Crystal & Space group & System & Functional & Remark & Result & lab value \\
\hline
hafnium titanium oxide HfTiO4 & C2/m, monoclinic & (001) plane strained biaxially by +3% & GGA-PBEsol & - & E_strain 24.64 meV atom⁻¹; average in-plane stress (tensile positive) 9.539 GPa & - \\
AlBSb2 & C2/m, monoclinic & - & rev-vdW-DF2 & - & mass density 4.919 g/cm³; mean NN distance 2.219 Å; unit-cell parameter a 13.63 Å; b lattice parameter 3.964 Å; c-axis lattice parameter 7.126 Å; angle β between the conventional lattice vectors a and c 99.48 deg & - \\
Ni4Ir4Ge3Si5 & Pm, monoclinic & - & GGA-PBEsol & - & unit-cell parameter a 5.938 Å; b lattice parameter 3.443 Å; c-axis lattice parameter 10.62 Å; mass density 10.42 g/cm³; mean NN distance 2.354 Å; angle β between the conventional lattice vectors a and c 90.05 deg & - \\
Sn4S5Te2Se & - & two-dimensional structure & GGA-PBEsol & - & DOS near E_F (about ±0.2 eV) 0.171 states/eV per atom & - \\
Sn2GeSi & P-4m2, tetragonal & (001) plane strained biaxially by -1% & GFN1-xTB (tight binding) & without LO-TO splitting & highest phonon wavenumber at q = 0 (without LO–TO splitting) 340 cm⁻¹ & - \\
gallium aluminum phosphide GaAl6P7 & Cm, monoclinic & -3% biaxial strain parallel to (010), zero out-of-plane strain & GGA-PBEsol & - & hole effective mass (harmonic mean over directions) 0.356 m_0; E_strain 25.31 meV atom⁻¹; average in-plane stress (tensile positive) -6.966 GPa & - \\
Al3SbAs2 & P3m1, trigonal & - & PET-OMat-S (machine-learned potential) & - & lowest optical phonon frequency at Γ (imaginary shown as negative) 51.93 cm⁻¹ & - \\
FeMgB3O7 & Cmme, orthorhombic & - & r²SCAN & - & net spin moment 0.00 μ_B/atom & - \\
bismuth oxide Bi2O3 & Fd-3m, cubic & (111) plane strained biaxially by +1% & HSE06@PBE & - & calculated bandgap 3.91 eV & unstrained Bi2O3 (α, monoclinic, P21/c): band gap = 2.8 eV \\
Ga5P2As2Sb & I-4m2 & - & GGA-PBEsol & - & E_form -0.27 eV atom⁻¹ & - \\
copper scandium aluminum oxide Cu2ScAlO4 & P2/m, monoclinic & - & SevenNet-0 (machine-learned potential) & - & bulk modulus 138 GPa & - \\
NaCl-type CsF & - & - & GGA-PBEsol & - & cell volume per atom 26.4 Å³ per atom & volume = 27.11 Å³/atom (diffraction) \\
Zn6S5Te & P3m1, trigonal & - & GGA-PBEsol & - & lowest optical phonon frequency at Γ (imaginary shown as negative) 26.64 cm⁻¹ & - \\
indium mercury oxide InHgO & Cmme, orthorhombic & - & r²SCAN & - & DOS near E_F (about ±0.4 eV) 0.386 states/eV per atom & - \\
titanium vanadium tungsten carbide Ti3VWC5 & R3m, rhombohedral & - & GGA-PBEsol & doubtful: it includes the strain energy of another functional's geometry & E_form -0.65 eV atom⁻¹ & - \\
Ti2TaNbN4 & P2/m & at 8 GPa & vdW-DF-cx & - & DOS near E_F (about ±0.2 eV) 0.407 states/eV per atom & - \\
rock salt SnSb & Fm-3m, cubic & (001) plane strained biaxially by +1% & GGA-PBEsol & - & lowest optical phonon frequency at Γ (imaginary shown as negative) 70.64 cm⁻¹ & - \\
double perovskite ReSr2LiO6 & Fm-3m, cubic & - & GGA-PBEsol & - & E_form -2.43 eV atom⁻¹ & - \\
SiGe3O8 & C2 & - & r²SCAN & - & cell volume per atom 14.5 Å³ per atom & - \\
H4FeNiO4 & P2/m, monoclinic & - & DFT-LDA & - & net spin moment 0.60 μ_B/atom & - \\
MoSeTe & P-6m2, hexagonal & - & optB88-vdW & - & electron effective mass 0.75 m_0 & - \\
K4Cl3Br & R-3m & +3% biaxial strain in the (0001) plane & WC & - & calculated bandgap 4.64 eV & - \\
molybdenum chromium oxide MoCrO4 & Cmm2, orthorhombic & +1% axial strain in the [100] direction & MACE-MPA-0 (machine-learned potential) & doubtful: it relaxed to a cell whose proportions differ from the given one's by over 8% & E_strain 1.383 meV atom⁻¹; uniaxial stress (tension positive) 3.972 GPa & - \\
sulvanite-type Cu3TaS4 & P-43m & - & PET-OMAD-S (machine-learned potential) & - & longitudinal wave velocity of the polycrystalline aggregate 3.795 km/s; shear sound speed (polycrystalline) 2.177 km/s; Debye temperature derived from elastic moduli 265.0 K & - \\
intermetallic PdAu2Sn & Fm-3m, cubic & - & GGA-PBEsol & - & mass density 14.59 g/cm³; mean NN distance 2.839 Å; unit-cell parameter a 6.557 Å; average distance from the Au site to its 8 nearest neighbors 2.839 Å & - \\
indium gallium oxide InGaO3 & R32, rhombohedral & - & PBE+D3 & - & calculated minimum direct band gap 1.874 eV & InGaO3 (β-Ga2O3 type, C2/m): band gap = 3.3 eV (approximate) \\
lithium vanadium fluoride LiVF4 & I4_1md, tetragonal & +3.6% biaxial strain parallel to (100), zero out-of-plane strain & SevenNet-l3i5 (machine-learned potential) & - & E_strain 12.17 meV atom⁻¹; average in-plane stress (tensile positive) 4.278 GPa & - \\
argutite (GeO2) & - & using the VO2 cell parameters & GGA-PBEsol & - & C33 595.3 GPa; C44 127.3 GPa; Poisson's ratio (Hill) 0.236; longitudinal wave velocity of the polycrystalline aggregate 7.683 km/s; shear sound speed (polycrystalline) 4.515 km/s; Debye temperature derived from elastic moduli 700.8 K & unstrained GeO2 (P42/mnm): C33 = 599.4 GPa (single crystal, ultrasonics); unstrained GeO2 (rutile structure, P42/mnm): C44 = 161.5 GPa (298 K); unstrained GeO2 (rutile, P42/mnm): longitudinal speed of sound = 8.56 km/s (293 K, Hill average of single-crystal elastic constants, ultrasonic pulse), transverse speed of sound = 4.9 km/s (298 K), Debye temperature = 773.3 K (293 K, from elastic constants, Hill average of single-crystal elastic constants, ultrasonic pulse); unstrained GeO2 (tetragonal, P42/mnm): Poisson's ratio = 0.26 (isotropic average) \\
Sn2S3Se & P3m1, trigonal & - & PBE+D3(BJ) & - & cell volume per atom 23.3 Å³ per atom & - \\
Ga4InP2As3 & R3m, rhombohedral & using the InGa4P2Sb3 cell parameters & revPBE+D3(BJ) & - & calculated bandgap 0.00 eV & - \\
3C-SiC & F-43m & +3% uniaxial strain along [110] & GGA-PBEsol & - & lowest optical phonon frequency at Γ (imaginary shown as negative) 753.3 cm⁻¹; mean clamped-ion dielectric constant 7.119; directionally averaged long-wavelength refractive index 2.668 & unstrained SiC (3C, F-43m): electronic permittivity = 6.38 (infrared transmission), refractive index = 2.639 (at 633 nm, 300 K, electro-optic coefficient measurement) \\
scandium indium nitride ScInN2 & P4/mmm, tetragonal & - & GGA-PBE & without LO-TO splitting & highest phonon wavenumber at q = 0 (without LO–TO splitting) 492 cm⁻¹ & - \\